First-principles data

Calculations on trigonal In$_{4}$NP$_{2}$As in P3m1 with SCAN yield a volume per atom of 23.5 Å^3/atom. Calculations on triclinic Ga$_{2}$TeSe$_{2}$ in P1 (under biaxial strain of +1.2% in the (001) plane) with GGA-PBEsol yield a volume per atom of 27.2 Å^3/atom. In the lab, unstrained Ga2TeSe2 (I41md) shows a volume of 28.26 Å³/atom (diffraction). With HSE, we obtain for Ti4N5 in C2/m (on the lattice of Zr4N5) a computed electronic band gap of 0.00 eV. With rev-vdW-DF2, we obtain for triclinic Hg$_{3}$GeO$_{4}$ in P1 (ε$_{biax}$ = +1.5% in the (100) plane, all other strains zero) an electron effective mass of 0.60 m_0. With r²SCAN, we obtain for tetragonal ordered ScRh$_{2}$Ga$_{0.5}$Al$_{0.5}$ in P4/mmm a formation energy per atom of -1.11 eV per atom. With MS1, we obtain for orthorhombic NiCo$_{3}$Ta$_{2}$Si$_{4}$ in C222 (remark: doubtful: it includes the strain energy of another functional's geometry) a formation energy per atom of -0.39 eV per atom. With SevenNet-0 (machine-learned potential), we obtain for tetragonal Ag$_{2}$AuMg$_{3}$ in P4/mmm a bulk modulus B of 69 GPa. With r²SCAN, we obtain for hexagonal InZnCe in P6$_{3}$/mmc (under biaxial strain of +0.75% in the (11-20) plane) (remark: doubtful: it relaxed to a cell whose proportions differ from the given one's by over 8%) a volume per atom of 24.3 Å^3/atom. Calculations on orthorhombic SnK$_{2}$As$_{2}$ in Ibam (uniaxial [010] strain of -0.8%) with GGA-PBEsol yield a direction-averaged hole mass m$_{h}$ (harmonic mean) of 1.213 m_0, an energy difference ΔE with respect to the unstrained lattice of 0.166 meV/atom and an axial stress under uniaxial loading (tensile positive) of -0.190 GPa. Calculations on orthorhombic AlGa$_{6}$N$_{3}$As$_{4}$ in Imm2 with PET-OMAD-S (machine-learned potential) yield a formation energy per atom of -0.20 eV per atom. Calculations on tetragonal SnCuSb$_{2}$ in I-42d (under biaxial strain of -0.75% in the (001) plane) with SevenNet-l3i5 (machine-learned potential) yield a volume per atom of 29.8 Å^3/atom. With vdW-DF2, we obtain for Ta2Pd2GeSi in Pmc21 a formation energy per atom of -0.22 eV per atom. With optPBE-vdW, we obtain for PbAs in C2/m a formation energy per atom of 0.03 eV per atom. Calculations on tetragonal CrZr$_{4}$CN$_{4}$ in I4mm with SevenNet-l3i5 (machine-learned potential) yield a formation energy per atom of -1.24 eV per atom. Calculations on rhombohedral CdGaInO$_{4}$ in R3m with MACE-MPA-0 (machine-learned potential) yield a formation energy per atom of -1.66 eV per atom. Calculations on tetragonal InPt$_{3}$ in I4/mmm with SOGGA yield a bulk modulus B of 234 GPa. Calculations on NaBaAgHfS4 in I-4 with HSE yield a computed E$_{g}$^dir of 3.028 eV and a direction-averaged hole mass m$_{h}$ (harmonic mean) of 0.849 m_0. Calculations on rhombohedral Co$_{3}$Ti in R-3m (cell parameters taken from WCo$_{3}$) with r²SCAN (remark: doubtful) yield a net spin moment of 0.72 μ_B/atom. With DFT-LDA, we obtain for mitrofanovite Pt$_{3}$Te$_{4}$ an electronic DOS in a window of about ±0.2 eV centered on the Fermi energy of 0.329 states/eV per atom. Calculations on tetragonal SnO in I4/m (under biaxial strain of +1.2% in the (100) plane) with rev-vdW-DF2 (remark: doubtful) yield an electron effective mass of 0.69 m_0. Calculations on BaSrAg2Te2F2 in P4mm with r²SCAN yield a lattice parameter a of 4.438 Å, a length of lattice vector c of 9.711 Å, a volumetric mass density of 6.370 g/cm^3 and a mean NN distance of 2.735 Å. With r²SCAN, we obtain for tetragonal Al$_{5}$CoCu$_{4}$ in P4/mmm a volume per atom of 12.6 Å^3/atom. With rev-vdW-DF2, we obtain for HfTiSnS6 in R-3, #148 (R-3 ordering, 100% unlike pairs) a volume per atom of 21.7 Å^3/atom. Calculations on orthorhombic ordered Mg$_{0.75}$Hg$_{0.25}$Se in Pmm2 with GGA-PBEsol yield a formation energy per atom of -0.95 eV per atom.